Computed values

Experiment gives Rh2Sb (Pnma) a volume of 15.89 Å³/atom (diffraction). When Rh₂Sb (P6₃/mmc) is calculated with PBEsol, the volume per atom is 17.5 Å3/atom.

We ran AM05 on In₂BP₃ (I4̄m2) and found that its volume per atom is 20.2 Å3/atom.

When NiAl₄Si (P4/mmm) is calculated with SCAN+rVV10, the density of electronic states g(E) within roughly 0.2 eV on either side of the Fermi level is 0.292 states/eV per atom.

We ran r2SCAN+rVV10 on YAl₂Ge₂ (P3̄m1) and found that its density of electronic states g(E) within roughly 0.2 eV on either side of the Fermi level is 0.296 states/eV per atom.

We ran PBEsol on SrMg2Hf2O7 (I4/mmm) and found that its bulk modulus is 158 GPa.

When Sn2S3Te (P-3m1) (-0.5% biaxial strain in the (0001) plane) is calculated with r2SCAN+D3(BJ) (remark: without LO-TO splitting), the highest Γ-point phonon frequency is 317 cm⁻¹.

We ran PBEsol on Sc₃Pd₂Zn₃ (P6̄2m) and found that its volume per atom is 17.6 Å3/atom.

When KH₂I (Pmmn) is calculated with PBEsol0, the calculated electronic band gap is 6.02 eV.

When KRbCdFCl3 (Imm2) is calculated with r2SCAN+D3(BJ) (remark: doubtful: the cell and its end members may not have kept one structure), the energy relative to the composition-weighted average of Rb₂CdFCl₃ and K₂CdFCl₃ in their Immm forms is 0.553 meV/atom.

We ran evGW0@r2SCAN on Ba₂MgS₂Cl₂ (I4/mmm) and found that its calculated electronic band gap is 4.32 eV.

We ran LDA on Pb₂Se₃ (R3̄m) and found that its density of electronic states g(E) within roughly 0.2 eV on either side of the Fermi level is 0.489 states/eV per atom.

When ordered MgSe₀.₅Te₀.₅ (R3̄m) is calculated with r2SCAN, the average electron effective mass is 0.26 mₑ.

We ran HISS on ScAu2Zn (Fm-3m) and found that its volume per atom is 17.5 Å3/atom.

When ordered Mg₀.₂₅Hg₀.₂₅Zn₀.₅S (P4̄m2) is calculated with r2SCAN, the volume per atom is 21.8 Å3/atom.

When Sc2InN3 (Immm) (+3% uniaxial strain along [100], other dimensions held) is calculated with r2SCANh, the calculated direct band gap is 2.774 eV.

We ran PBEsol on Ba2AuO2Cl (R-3m) (+2% biaxial strain in the (11-20) plane) and found that its volume per atom is 25.7 Å3/atom.